DFT results

At the HSE06 level, Bi substituting for Se (site 1 of 2) in CdZn5S4Se2 (Pm) (1 in 4) (remark: doubtful) shows a net spin moment of the cell of 0.001 μB and a largest spin moment on one atom of 0.000 μB.
According to WC, ZrGe5N8 (I-4) (remark: doubtful: it includes the strain energy of another functional's geometry) has an energy of mixing from Zr3N4 and Ge3N4 in the I-43d structure of 94.56 meV/atom.
At the r2SCAN+SOC level, the (110) face of PtGe₂ (platinum digermanide) (Pnnm) (4.2 Å thick film) shows a work function of 5.07 eV.
At the PBEsol level, the point defect Li_Zn in Cu₆Zn (R3̄) (site fraction 1/4) shows a density of states within about 0.4 eV of the Fermi level of 0.303 states/eV per atom.
At the LDA level, the (100) face of Pt₂AuGa₂ (P4/mbm) (3.7 Å thick film) (remark: doubtful: it includes the strain energy of another functional's geometry) shows a surface energy of 1.88 J/m².
At the PBEsol level, the (100) face of VCoGe (Pnma) (11.9 Å thick film) shows a surface energy of 2.36 J/m².
According to r2SCAN+SOC, the (101) face of K₂OsO₂Cl₄ (I4/mmm) (21.7 Å thick film) has an ionization energy of 6.37 eV.
According to HSE12, SrHfV₂O₈ (C2/m) has a calculated widest gap near the Fermi level of 5.195 eV and a calculated gap between filled and empty levels of 5.195 eV.
According to r2SCAN+D4, the (110) face of ordered LiBr₀.₅I₀.₅ (I4̄2d) (4.3 Å thick film) has a calculated smallest direct gap of 5.623 eV.
According to HSE06, the (101̄0) face of LiOsF₆ (R3̄) (4.6 Å thick film) has an ionization energy of 9.24 eV.
At the HISS+SOC level, the (100) face of SrMgHfPt₂ (I4̄m2) (4.3 Å thick film) (remark: doubtful: it includes the strain energy of another functional's geometry) shows a surface energy of 1.16 J/m².
At the HSE06 level, Ti₂TaNbN₄ (I4/mmm) (remark: doubtful: it includes the strain energy of another functional's geometry) shows a formation energy of -1.42 eV per atom.
According to r²SCAN, the point defect Mn_Ti in ramsdellite titania (site fraction 1/16) has a substitution energy of 4.01 eV.
According to HSE06, the (110) face of BaCrO₄ (barium chromate) (I4₁/amd) (5.6 Å thick film) has an ionization energy of 7.84 eV.
According to PBEsol, the (001) face of CrPd₃Au (C2/c) (4.5 Å thick film) (remark: not the ground state) has a magnetic moment of 0.74 μB per atom.
At the HISS level, the (110) face of VPd (Pnma) (7.9 Å thick film) shows a work function of 4.13 eV.
At the AK13 level, tetradymite (Bi2Te2S) (R-3m) shows a calculated widest gap near the Fermi level of 1.020 eV and a calculated gap between filled and empty levels of 1.020 eV. Measurements on it find a band gap of 0.22 eV (polycrystal, from the Seebeck coefficient against temperature).
According to PBEsol, the (100) face of Ta₁₀W (C2/m) (11.7 Å thick film) has a work function of 3.71 eV.
According to TASK, the point defect Sn_Al in Cu₂GaAlSe₄ (I4̄2m) (site fraction 1/5) has a net spin moment of the cell of 1 μB and a largest spin moment on one atom of 0.147 μB.
According to HSE06, the (100) face of ScRhPtSn (I4̄m2) (6.3 Å thick film) has a work function of 3.95 eV.
According to r²SCAN, Ta₂Pt (I4/mcm) has a lattice constant a of 6.396 Å and a lattice constant c of 5.163 Å.
According to HISS, the (110) face of Zr₂MnRh (P4/mmm) (6.8 Å thick film) has a magnetic moment of 0.51 μB per atom.
At the optB88-vdW level, ZrPd₃Ge₃Si (Pm) shows a density of states within about 0.4 eV of the Fermi level of 0.490 states/eV per atom.
At the r²SCAN level, the point defect V_F× (site 3 of 3) in Cs₃CuF₆ (P1̄) (30-atom supercell, referenced to the pure elements) shows a formation energy of 2.39 eV.
At the HSE06 level, Mg₂ZnNiO₄ (Pm) shows a volume of 11.8 Å³ per atom.
At the HSEsol level, the point defect Bi_Sb (site 1 of 3) in ordered AlAs₀.₅Sb₀.₅ (Cm) (site fraction 1/8) shows a density of states within about 0.4 eV of the Fermi level of 0.253 states/eV per atom.
According to LDA, the (100) face of Ca₂MoO₅ (C2) (8.6 Å thick film) has an electron affinity of 2.69 eV.
At the AM05 level, RhPt2Cu2Ni3 (C2/m) shows a density of states within about 0.4 eV of the Fermi level of 1.460 states/eV per atom.
According to HSE06, the (112̄0) face of TiCu₂Al₄ (R3m) (7.0 Å thick film) has a calculated band gap of 0.00 eV.
According to r²SCAN, the point defect P_Sb (site 3 of 4) in In₃Al₂AsSb₄ (C2) (site fraction 1/12) has a calculated widest gap near the Fermi level of 0.562 eV and a calculated gap between filled and empty levels of 0.562 eV.
At the PET-OMat-S (machine-learned potential) level, the point defect Ni_Si in CaRhSi (P4/nmm) (site fraction 1/8) shows a substitution energy of 1.80 eV.
According to HSE06, Ti₆C₅O (C2/m) (remark: doubtful: it includes the strain energy of another functional's geometry) has a formation energy of -1.36 eV per atom.